First-principles data

At the HSE06 hybrid DFT level, Mo2Ti [P63/mmc, hexagonal] shows a volume of 17 A^3/atom.
According to r2SCAN+rVV10, NiPdGe [P4/nmm, tetragonal] has a volume of 13 A^3/atom.
According to DFT (PBEsol), Fe2CuInSe4 [I-42m, tetragonal] has a volume of 22 A^3/atom.
At the SevenNet-0 (machine-learned potential) level, Pb2TiLiO6 [R3, rhombohedral] (+3% strain applied along the [1-100] axis) shows a volume of 13 A^3/atom.
When unstrained Ta2SrBa3O9 (P63/m) is measured, the volume is 16.35 Å³/atom (diffraction). According to SevenNet-l3i5 (machine-learned potential), 6H-Ta2SrBa3O9 (+0.8% isotropic strain within the (0001) plane) has a volume of 17 A^3/atom.
According to r2SCAN meta-GGA, GaB2NP2 [P3m1, trigonal] has a volume of 12 A^3/atom.
According to PET-OMat-S (machine-learned potential), Ti2HfC [Cmmm, orthorhombic] has a volume of 16 A^3/atom.
At the PET-MAD-S 1.6 (machine-learned potential) level, TiV2C2 [Immm] shows a volume of 11 A^3/atom.
According to DFT (PBEsol), Sc4GaC2Pb [P-6m2, hexagonal] has a volume of 18 A^3/atom.
According to DFT (PBEsol), Fe5PdNi6 [Immm] has a volume of 11 A^3/atom.
According to PET-OMat-S (machine-learned potential), NiNb7 [R-3m, rhombohedral] (-0.5% strain applied along the [11-20] axis) has a volume of 17 A^3/atom.
At the DFT (PBEsol) level, AlCuCo2 [P4/mmm, tetragonal] shows a volume of 11 A^3/atom.
According to rVV10, La4HF3Cl8 [Imm2, orthorhombic] has a volume of 24 A^3/atom.
At the DFT (PBEsol) level, ScCsS2 [P63/mmc, hexagonal] shows a volume of 25 A^3/atom.
At the GFN1-xTB (tight binding) level, Cu7Rh [P-6m2, hexagonal] (2.5 GPa) shows a volume of 15 A^3/atom.
At the HSE06 hybrid DFT level, Au3Ba6Sb2As [C2/m, monoclinic] (C2/m ordering) shows a volume of 34 A^3/atom.
As measured, Ru2USi2 (I4/mmm) has a volume of 16.32 Å³/atom (diffraction). At the LDA+U level, Ru2USi2 [I4/mmm, tetragonal] (remark: not the ground state) shows a volume of 16 A^3/atom.
According to DFT (PBEsol), La5P4Sb [Immm, orthorhombic] has a volume of 28 A^3/atom.
At the DFT (PBEsol) level, SnSi2 [P3m1] shows a volume of 24 A^3/atom.
According to DFT (PBEsol), BiPd6Ca [Cmmm, orthorhombic] has a volume of 17 A^3/atom.
According to rev-vdW-DF2, Ir3MnO8 [R-3m, rhombohedral] (-1% strain applied along the [11-20] axis) has a volume of 12 A^3/atom.
According to r2SCAN meta-GGA, PtTiSi [P-62m, hexagonal] has a volume of 15 A^3/atom.
At the HISS level, Pt3Ir2Al [Cmmm] shows a volume of 14 A^3/atom.
At the mBEEF level, chalcopyrite CdSnAs2 [I-42d] (+3% biaxial strain in the (001) plane) shows a volume of 29 A^3/atom.